DFT-r2SCAN run on Mo2Ru5Co (P4/mmm) finished: mean atomic volume = 13.6 Å³/atom
PET-MAD-S 1.6 (machine-learned potential) run on Ga5AlN3As3 (P31m) finished: mean atomic volume = 16.5 Å³/atom
rVV10 run on SnGeTe (P21/m) finished: mean atomic volume = 33.2 Å³/atom
PET-OMAD-S (machine-learned potential) run on Li2CuSbS4 (Pc) finished: mean atomic volume = 20.6 Å³/atom
PET-OMAD-S (machine-learned potential) run on HfZr7N4 (P3m1) finished: mean atomic volume = 15.8 Å³/atom
DFT-r2SCAN run on AuCu5Sn6 (R-3) finished: mean atomic volume = 19.3 Å³/atom
MACE-MPA-0+D3(BJ) (machine-learned potential) run on Rb2ZrCl6 (I4/m) finished: mean atomic volume = 29.8 Å³/atom; vs expt.: Rb2ZrCl6 (Fm-3m): volume 29.29 Å³/atom (diffraction)
DFT-HSE06 run on Fr3Sb (I4/mmm) finished: mean atomic volume = 53.1 Å³/atom